Calculations on ordered K₁.₅Na₀.₅RuO₄ in #164 with r2SCAN yield an enthalpy of formation of -1.5 eV atom⁻¹. Calculations on Cs2MoF6 in P-3m1 with PBE yield an enthalpy of formation of -2.7 eV atom⁻¹. Calculations on LaAcTi2O6 in Imm2 with r2SCAN yield an enthalpy of formation of -3.5 eV atom⁻¹. Calculations on Sc₇BCl₁₂ in #148 with PBE yield an enthalpy of formation of -1.9 eV atom⁻¹. With vdW-DF-cx, we obtain for NbSe2 in P-6m2 an enthalpy of formation of -0.9 eV atom⁻¹. With HSE06, we obtain for Ca₂ZnN₂ (calcium zinc nitride) in #139 an enthalpy of formation of -0.7 eV atom⁻¹. When it is measured, the formation enthalpy is -0.7854 eV/atom (powder, high-temperature oxide melt drop solution calorimetry). Calculations on Pb₂MgF₆ (lead magnesium fluoride) in #41 with PBE yield an enthalpy of formation of -2.7 eV atom⁻¹. Calculations on LiCaSb (lithium calcium antimonide) in #62 with r2SCANh yield an enthalpy of formation of -1.1 eV atom⁻¹. Calculations on Mn₃FeGaS₆ (manganese iron gallium sulfide) in #5 with r2SCAN yield an enthalpy of formation of -0.9 eV atom⁻¹. With r2SCAN+D4, we obtain for Sb₂Te₃ (antimony telluride) in #12 an enthalpy of formation of -0.1 eV atom⁻¹. In the lab, Sb2Te3 (trigonal, R-3m) shows a formation enthalpy of -57 kJ/mol, or -0.118 eV/atom. Calculations on the Hf-Ti-Cu compound HfTiCu in #63 with PBE yield an enthalpy of formation of -0.1 eV atom⁻¹. Calculations on KPtSb (potassium platinum antimonide) in #187 with r2SCAN yield an enthalpy of formation of -0.5 eV atom⁻¹. Calculations on BeB₂ (beryllium diboride) in #63 with PBE yield an enthalpy of formation of -0.1 eV atom⁻¹. In the lab, BeB2 (phase not stated) shows a formation enthalpy of -15.5 kcal/mol (298 K). Calculations on Ba2AsP5 in Cm with r2SCAN+rVV10 yield an enthalpy of formation of -0.8 eV atom⁻¹. With r2SCAN+rVV10, we obtain for TlAgS (thallium silver sulfide) in #62 an enthalpy of formation of -0.3 eV atom⁻¹. Experiment gives TlAgS (Pnma) a formation enthalpy of -72.91 kJ/mol (298 K, EMF). With r2SCANh, we obtain for ScWO₄ (scandium tungsten oxide) in #12 an enthalpy of formation of -2.9 eV atom⁻¹. Calculations on Th₂AlAs (thorium aluminum arsenide) in #59 (NSP calculation) with r2SCAN yield an enthalpy of formation of -1.0 eV atom⁻¹. With r2SCAN, we obtain for GaCuSi₂As₄ in #31 an enthalpy of formation of -0.2 eV atom⁻¹. With r2SCAN+U, we obtain for NiSrSi₂O₆ in #87 an enthalpy of formation of -2.8 eV atom⁻¹. Calculations on Na2MgF4 in Pbam with r2SCAN yield an enthalpy of formation of -3.3 eV atom⁻¹. Calculations on GdPtCd in P-62m with r2SCAN yield an enthalpy of formation of -0.9 eV atom⁻¹. Calculations on CoMnMoO₆ (cobalt manganese molybdenum oxide) in #113 with r2SCAN+rVV10 yield an enthalpy of formation of -1.9 eV atom⁻¹. Calculations on Tl2PdF4 in P4/mmm with r2SCAN yield an enthalpy of formation of -1.7 eV atom⁻¹. Calculations on ZnCrSbTe in #160 with r2SCAN yield an enthalpy of formation of -0.2 eV atom⁻¹.